{"formula": "monoclinic SnH7N3O3", "sg": "P2_1/c", "xc": "rVV10", "remark": "without LO-TO splitting", "highest optical phonon frequency at Γ [1/cm]": 3372}
{"formula": "rhombohedral Li4CaBi2", "sg": "R-3m", "xc": "PET-MAD-S 1.6 (machine-learned potential)", "remark": "without LO-TO splitting", "highest optical phonon frequency at Γ [1/cm]": 371}
{"formula": "cubic HfMnIrGe", "sg": "F-43m", "xc": "HISS", "remark": "without LO-TO splitting", "highest optical phonon frequency at Γ [1/cm]": 258}
{"formula": "cubic Ge2SnTiO6", "sg": "Fm-3m", "xc": "DFT (PBEsol)", "remark": "without LO-TO splitting", "highest optical phonon frequency at Γ [1/cm]": 879}
{"formula": "rhombohedral ZnAl4As4Te", "sg": "R3m", "xc": "SG4", "remark": "without LO-TO splitting", "highest optical phonon frequency at Γ [1/cm]": 366}
{"formula": "Nb4Mn3Fe", "sg": "Pmmm", "xc": "PET-OMat-S (machine-learned potential)", "remark": "without LO-TO splitting", "highest optical phonon frequency at Γ [1/cm]": 258}
{"formula": "tetragonal Ru2RhNiAl4", "sg": "P4mm", "xc": "DFT (PBEsol)", "remark": "without LO-TO splitting", "highest optical phonon frequency at Γ [1/cm]": 392}
{"formula": "rhombohedral BaBi2Sc2O7", "sg": "R32", "xc": "MACE-MPA-0 (machine-learned potential)", "remark": "without LO-TO splitting", "highest optical phonon frequency at Γ [1/cm]": 761}
{"formula": "orthorhombic Al2O3", "sg": "Pbca", "observed": "Al2O3 (corundum, R-3c): highest zone-centre phonon = 751 cm⁻¹ (ceramic, Raman backscattering)", "xc": "DFT (PBEsol)", "remark": "without LO-TO splitting", "highest optical phonon frequency at Γ [1/cm]": 832}
{"formula": "Ag5Pt4Ni", "sg": "Pmmm", "xc": "DFT (PBEsol)", "remark": "without LO-TO splitting", "highest optical phonon frequency at Γ [1/cm]": 215}
{"formula": "monoclinic C2N2O6S2", "sg": "C2/c", "case": "pressurized to 6 GPa", "xc": "r²SCAN+D3(BJ)", "remark": "without LO-TO splitting", "highest optical phonon frequency at Γ [1/cm]": 1744}
{"formula": "Co2AgGe4", "sg": "R-3m", "xc": "DFT (PBEsol)", "remark": "without LO-TO splitting", "highest optical phonon frequency at Γ [1/cm]": 256}
{"formula": "Fe3GaTl2", "sg": "P4/mmm", "xc": "DFT (LDA)", "remark": "without LO-TO splitting", "highest optical phonon frequency at Γ [1/cm]": 252}
{"formula": "HfTiPt2Cu2In2", "sg": "I-4", "xc": "MACE-MPA-0 (machine-learned potential)", "remark": "without LO-TO splitting", "highest optical phonon frequency at Γ [1/cm]": 214}
{"formula": "tetragonal MgGeS2", "sg": "P4/mmm", "xc": "DFT (PBEsol)", "remark": "without LO-TO splitting", "highest optical phonon frequency at Γ [1/cm]": 251}
{"formula": "cubic SeF6", "sg": "Im-3m", "case": "pressurized to 6 GPa", "xc": "vdW-DF", "remark": "without LO-TO splitting", "highest optical phonon frequency at Γ [1/cm]": 658}
{"formula": "hexagonal KNbS2", "sg": "P-6m2", "xc": "PET-OMat-S (machine-learned potential)", "remark": "without LO-TO splitting", "highest optical phonon frequency at Γ [1/cm]": 382}
{"formula": "tetragonal KIn3P2Te2", "sg": "P-4m2", "xc": "SevenNet-l3i5 (machine-learned potential)", "remark": "without LO-TO splitting", "highest optical phonon frequency at Γ [1/cm]": 316}
{"formula": "rhombohedral Hf2BiN", "sg": "R3m", "xc": "PET-OMAD-S (machine-learned potential)", "remark": "without LO-TO splitting", "highest optical phonon frequency at Γ [1/cm]": 445}
{"formula": "monoclinic SnSi4O9", "sg": "C2", "xc": "MACE-MPA-0 (machine-learned potential)", "remark": "without LO-TO splitting", "highest optical phonon frequency at Γ [1/cm]": 1043}
{"formula": "hexagonal HfCr2AlC2", "sg": "P6_3/mmc", "xc": "PET-OMat-S (machine-learned potential)", "remark": "without LO-TO splitting", "highest optical phonon frequency at Γ [1/cm]": 626}
{"formula": "Fr2AsOF5", "sg": "I4mm", "xc": "DFT (PBEsol)", "remark": "doubtful: the cell isn't fully relaxed; without LO-TO splitting", "highest optical phonon frequency at Γ [1/cm]": 853}
{"formula": "Y2Ag2Ga3", "sg": "C2/m", "xc": "PET-OMat-S (machine-learned potential)", "remark": "without LO-TO splitting", "highest optical phonon frequency at Γ [1/cm]": 202}
{"formula": "monoclinic Cs2HfF4Cl2", "sg": "C2/m", "xc": "PET-MAD-S 1.6 (machine-learned potential)", "remark": "without LO-TO splitting", "highest optical phonon frequency at Γ [1/cm]": 552}
{"formula": "triclinic FeSCl7", "sg": "P1", "xc": "PET-OMat-S+D3(BJ) (machine-learned potential)", "remark": "without LO-TO splitting", "highest optical phonon frequency at Γ [1/cm]": 451}
{"formula": "cubic NbCu2Al", "sg": "Fm-3m", "xc": "PET-OMat-S (machine-learned potential)", "remark": "without LO-TO splitting", "highest optical phonon frequency at Γ [1/cm]": 259}
{"formula": "monoclinic LiCdBr3", "sg": "C2/m", "xc": "PET-MAD-S 1.6+D3(BJ) (machine-learned potential)", "remark": "without LO-TO splitting", "highest optical phonon frequency at Γ [1/cm]": 300}
{"formula": "Ge2SeTe", "case": "two-dimensional structure", "xc": "DFT (r2SCAN)", "remark": "doubtful: it relaxed to a cell whose proportions differ from the given one's by over 8%; without LO-TO splitting", "highest optical phonon frequency at Γ [1/cm]": 227}
{"formula": "triclinic Ba3SrW2O6F8", "sg": "P1", "xc": "PET-OMat-S (machine-learned potential)", "remark": "without LO-TO splitting", "highest optical phonon frequency at Γ [1/cm]": 911}
{"formula": "trigonal Mg2NiO3", "sg": "P-3m1", "xc": "rigid-ion Morse (force field)", "remark": "without LO-TO splitting", "highest optical phonon frequency at Γ [1/cm]": 713}
{"formula": "rhombohedral HfZrTi2N4", "sg": "R3m", "xc": "PET-OMat-S (machine-learned potential)", "remark": "without LO-TO splitting", "highest optical phonon frequency at Γ [1/cm]": 550}
{"formula": "NaCl-type CrC", "case": "(001) biaxial strain, ε = -2%", "xc": "DFT (r2SCAN)", "remark": "doubtful; without LO-TO splitting", "highest optical phonon frequency at Γ [1/cm]": 527}